| compound | symmetry | case | lab value | theory | remark | result |
|---|---|---|---|---|---|---|
| MnTe$_{2}$ | P$\bar{3}$m1 | 2D sheet, 2L | - | LDA | - | theoretical electronic band gap 0.00 eV |
| Mn | Pm-3n | (110) surface, 8.5 Å film | - | SOGGA | doubtful | magnetic moment per atom 0.94 μ_B/atom |
| RhNb$_{2}$S$_{6}$ | - | neutral Rh vacancy in a sheet, simulation box of 45 atoms | - | r2SCAN+SOC | - | DOS within ~0.4 eV of E$_{F}$ 0.387 states/eV per atom |
| GeSi$_{7}$ | R3m | neutral Si-on-Ge antisite (site 1 of 2), simulation box of 48 atoms | - | HSE06 | - | theoretical widest DOS gap near the Fermi level E$_{F}$ 1.133 eV; theoretical energy gap between occupied and unoccupied states 1.133 eV |
| Ni$_{3}$V$_{2}$ | Cmcm | - | - | r2SCAN | - | theoretical electronic band gap 0.00 eV |
| ZnLa$_{2}$Ca | Immm | (010) surface, film thickness 10.8 Å | - | LDA | doubtful: it includes the strain energy of another functional's geometry | surface energy 0.79 J/m2 |
| awaruite (FeNi$_{3}$) | - | (311) surface, film thickness 5.3 Å | - | optPBE-vdW | - | magnetic moment per atom 1.22 μ_B/atom |
| B19 WIr | Pmma | - | volume = 14.78 Å³/atom (diffraction) | r2SCAN | - | cell volume per atom 15.0 Å³ per atom |
| Bi$_{2}$SbTe | R$\bar{3}$m | (11$\bar{2}$0) surface, film thickness 11.5 Å | - | HSEsol | doubtful | DOS within ~0.2 eV of E$_{F}$ 0.189 states/eV per atom |
| Co3PtPd | R3m | (11-20) surface, 5.3 Å film | - | PBEsol | - | average nearest-neighbour interatomic distance 2.410 angstrom; height difference between the highest and lowest nuclei in the film 4.055 angstrom; minimum atomic pair distance r$_{min}$ 2.297 angstrom |
| HgCd$_{6}$S$_{5}$Se$_{2}$ | R3m | neutral S vacancy (site 2 of 5), 42 atoms per supercell, pure elements as reference | - | LDA | doubtful: it includes the strain energy of another functional's geometry | defect formation enthalpy ΔH$_{f}$ 3.24 eV |
| Ir$_{3}$Ru | R$\bar{3}$m | - | - | r2SCAN | - | theoretical electronic band gap 0.00 eV |
| In4GaP4As | Imm2 | (100) surface, 6.2 Å film | - | r2SCAN | - | theoretical E$_{g}$^dir 1.110 eV |
| MnKF$_{2}$Cl$_{2}$ | C2/m | neutral F vacancy, 24 atoms per supercell, pure elements as reference | - | HSE06 | not the ground state; doubtful: it includes the strain energy of another functional's geometry | defect formation enthalpy ΔH$_{f}$ 2.76 eV |
| NbWMo<sub>2</sub>Te<sub>8</sub> | P-6m2 | As-for-Te substitution (site 4 of 4), 1 in every 32 substituted | - | HISS | doubtful: the cells may differ in a second way, such as a distortion that only some of them made, so their differences needn't come from the stated change | DOS within ~0.4 eV of E$_{F}$ 0.257 states/eV per atom |
| Zn$_{8}$Ca$_{3}$Sr | P3m1 | - | - | r2SCAN+SOC | - | DOS within ~0.4 eV of E$_{F}$ 0.436 states/eV per atom |
| Ag$_{2}$ZrHf | - | film, in (110) orientation,, thickness ~7 Å, Lu replacing the outermost Zr atoms | - | PBEsol | - | DOS within ~0.2 eV of E$_{F}$ 0.848 states/eV per atom |
| ScY$_{4}$As$_{5}$ | I4/m | Hf on the Sc site, site fraction 1/4 | - | optB86b-vdW | doubtful: it includes the strain energy of another functional's geometry | substitution energy 0.58 eV |
| DyLiSe$_{2}$ | R$\bar{3}$m | (11$\bar{2}$0) surface, film thickness 4.0 Å | - | PBEsol+SOC | - | surface energy 0.68 J/m2 |
| B2 TcV | - | - | - | r2SCAN | - | DOS within ~0.4 eV of E$_{F}$ 0.503 states/eV per atom |
| MoFe4 | I4/m | neutral Fe-on-Mo antisite, 25-atom cell | - | PBEsol | - | avg. 1NN radial relaxation around the defect (+ outward, − inward) -0.028 angstrom; largest displacement magnitude among host-lattice atoms 0.040 angstrom |
| InSiTe$_{3}$ | - | Ge on the In site in a sheet, site fraction 1/6 | - | r2SCAN | - | substitution energy 1.39 eV |
| Pd$_{2}$La$_{2}$Te | P4/mbm | (100) surface, film thickness 7.8 Å | - | PBEsol | - | average nearest-neighbour interatomic distance 2.868 angstrom; height difference between the highest and lowest nuclei in the film 6.079 angstrom; minimum atomic pair distance r$_{min}$ 2.716 angstrom |
| SrCu | P63/mmc | - | - | r2SCAN+rVV10 | doubtful | DOS within ~0.4 eV of E$_{F}$ 0.535 states/eV per atom |
| Zn$_{2}$Pt$_{3}$V | P4/mmm | (110) surface, film thickness 7.8 Å | - | vdW-DF3-opt1 | - | workfunction 5.05 eV |
| CdK$_{4}$Cl$_{6}$ | R$\bar{3}$c | neutral Cd-on-K antisite (8-fold site), simulation box of 44 atoms | - | r2SCAN | - | total magnetization of the cell 1 μB; highest spin moment of any atom 0.480 μB |
| Sc$_{5}$SiSe$_{4}$ | I4/m | (100) surface, film thickness 4.3 Å | - | PBEsol | - | surface energy 1.00 J/m2 |
| VMoS$_{2}$Se$_{2}$ | P$\bar{6}$m2 | neutral vanadium-on-Mo antisite, simulation box of 24 atoms | - | r2SCAN+D3(BJ) | - | DOS within ~0.4 eV of E$_{F}$ 0.395 states/eV per atom; spin polarization near the Fermi level -27.40 %; total magnetization of the cell 4.493 μB; highest spin moment of any atom 1.040 μB |
| RhNaRb$_{2}$Cl$_{6}$ | P$\bar{3}$m1 | (11$\bar{2}$0) surface, film thickness 10.4 Å | - | PBEsol | - | surface energy 0.16 J/m2 |
| Ca2HgI4 | R-3m | neutral Ca vacancy, 28-atom cell | - | evGW0@r2SCAN | doubtful | theoretical widest DOS gap near the Fermi level E$_{F}$ 3.205 eV |
| BaBr$_{2}$F$_{8}$ | I$\bar{4}$ | neutral F vacancy (site 3 of 4), simulation box of 44 atoms | - | HSEsol | - | theoretical energy gap between occupied and unoccupied states 2.691 eV; total magnetization of the cell 1 μB; highest spin moment of any atom 0.460 μB |
| infinite-layer FeCaO$_{2}$ | P4/mmm | - | - | AM05 | doubtful: it includes the strain energy of another functional's geometry | ΔE$_{mix}$ vs. Fm$\bar{3}$m CaO and Fm$\bar{3}$m FeO 134.5 meV/atom |